Calculated properties

[revPBE] monoclinic Ta2VMn (space group P2/m, monoclinic), +2% biaxial strain in the (001) plane: calculated band gap = 0.00 eV
[PBE] hexagonal ScFe3Mn3Sn6 (space group P6mm, hexagonal): spin polarisation near the Fermi level = -25.89 %, largest spin moment on one atom = 2.499 μB
[PBE+D4] In3Al2GaSe4Te2, sheet, +1.5% uniaxial strain along a shortest lattice vector: ionization energy = 5.71 eV
[HSE06@PBE] rhombohedral indium monosulfide (space group R3m, rhombohedral), on the lattice of InSe: calculated smallest direct gap = 0.844 eV; vs experiment: unstrained InS (orthorhombic, Pnnm): smallest direct gap 2.58 eV (single crystal, 10 K, optical absorption)
[PBE] trigonal TaCrN2 (space group P3m1, trigonal) (remark: doubtful): largest spin moment on one atom = 1.645 μB
[PBE+D3(BJ)] rhombohedral magnesium silicon nitride (space group R-3m, rhombohedral) (remark: doubtful: it includes the strain energy of another functional's geometry): formation energy = -1.05 eV per atom
[mBJ] tetragonal SrCaGaNbO6 (space group I-4, tetragonal): calculated band gap = 4.37 eV
[PBEsol] rhombohedral Ge2ZrSnO6 (space group R3m, rhombohedral), at 6 GPa (remark: without LO-TO splitting): highest zone-center phonon = 827 cm⁻¹
[r2SCAN] Ba3NiRuO6 (space group C2/c): calculated gap between filled and empty bands at the mesh's k-points, which can be wider than the band gap (0 if under 0.1 eV) = 0.54 eV
[LDA] monoclinic Mo4S2Se3Te3 (space group Pm, monoclinic), +0.75% uniaxial strain along [100]: density of states within about 0.4 eV of the Fermi level = 0.383 states/eV per atom
[PBEsol] cubic Ir4Mn3Al (space group Im-3m, cubic): density of states within about 0.2 eV of the Fermi level = 0.650 states/eV per atom, spin polarisation near the Fermi level = 89.12 %, shear modulus (Hill average) = 88.67 GPa, Young's modulus (Hill average) = 238.1 GPa, elastic constant C11 = 297.5 GPa, elastic constant C12 = 230.2 GPa
[PBE] tetragonal SrAl2HfO6 (space group P4/mmm, tetragonal): formation energy = -2.92 eV per atom
[PBEsol] cubic ordered Mg0.75Zn0.25O (space group Pm-3m, cubic), +2.25% shear strain between [001] and [110]: energy relative to the unstrained cell = 1.906 meV/atom, shear stress = 2.885 GPa
[PBE+D3(BJ)] tetragonal MgSnO2 (space group P4mm, tetragonal): formation energy = -1.78 eV per atom
[GW (G₀W₀@PBE)] hexagonal boron nitride, -3% biaxial strain in the (0001) plane: calculated band gap = 5.44 eV; vs experiment: unstrained BN (hexagonal, P63/mmc): band gap 6.5 eV (approximate)
[PBE] tetragonal Co2OS (space group P-4m2, tetragonal), spins ferromagnetic: density of states within about 0.4 eV of the Fermi level = 1.057 states/eV per atom, spin polarisation near the Fermi level = -60.99 %, largest spin moment on one atom = 0.898 μB
[PBE] hexagonal CoAg (space group P-6m2, hexagonal): density = 9.471 g/cm³, mean distance to the nearest neighbour = 2.714 Å, lattice constant a = 2.714 Å, lattice constant c = 4.584 Å, mean distance from the Ag site to its 12 nearest neighbours = 2.745 Å
[rev-vdW-DF2] hexagonal silicon carbide (space group P-6m2, hexagonal), +2.4% biaxial strain in the (0001) plane (remark: without LO-TO splitting): highest zone-center phonon = 910 cm⁻¹; vs experiment: unstrained SiC (3-layer polytype, F-43m): highest zone-centre phonon 795 cm⁻¹ (Raman)
[MACE-MPA-0+D3(BJ) (machine-learned potential)] trigonal ordered MoS1.75Se0.25 (space group P3m1, trigonal), at 1 GPa: volume = 17.8 Å³ per atom
[PBE+D3(BJ)] hexagonal Mo3PtS8 (space group P-6m2, hexagonal): formation energy = -0.70 eV per atom
[LDA+U] trigonal NiAs2O6 (space group P-31m, trigonal): magnetic moment = 0.22 μB per atom
[r2SCAN] trigonal ordered InTe0.5Se0.5 (space group P3m1, trigonal): hole mass (harmonic mean over directions) = 0.178 m_e
[PBE] orthorhombic ScSn2TaO6 (space group Pmm2, orthorhombic): electron effective mass = 0.37 electron masses
[PBE] orthorhombic AgCuAs2S2 (space group Pmn21, orthorhombic), -1% biaxial strain in the (010) plane: lattice constant a = 3.854 Å, lattice constant b = 11.98 Å, lattice constant c = 5.648 Å, density = 4.906 g/cm³, mean distance to the nearest neighbour = 2.325 Å, shortest distance from Cu to its first shell of neighbours = 2.321 Å
[SevenNet-l3i5 (machine-learned potential)] cubic KLiCrCl6 (space group F-43m, cubic): volume = 25.9 Å³ per atom
[PBE] Tm2Co2Tl (space group Pmc21) (remark: 4f levels left out): calculated gap between filled and empty bands at the mesh's k-points, which can be wider than the band gap (0 if under 0.1 eV) = 0.00 eV
[r2SCAN] tetragonal Li2SnWO6 (space group P4/m, tetragonal): electron effective mass = 0.44 electron masses
[HSE06] tetragonal ordered Zr0.5Hf0.5N (space group P4/mmm, tetragonal): calculated band gap = 0.00 eV
[PBEsol] Cs2NaFeF6 (space group Fm-3m): formation energy = -2.62 eV per atom
[LDA] monoclinic YCu2InO4 (space group C2/m, monoclinic): volume = 14.1 Å³ per atom
[PBEsol] IrRh2Al (space group P4/mmm), on the lattice of IrCo2Al (remark: doubtful): density of states within about 0.2 eV of the Fermi level = 0.967 states/eV per atom
[r2SCAN] In5PAs3Sb (space group Cm) (remark: doubtful: the gap is so narrow that the bands may be crossed or inverted): calculated band gap = 0.04 eV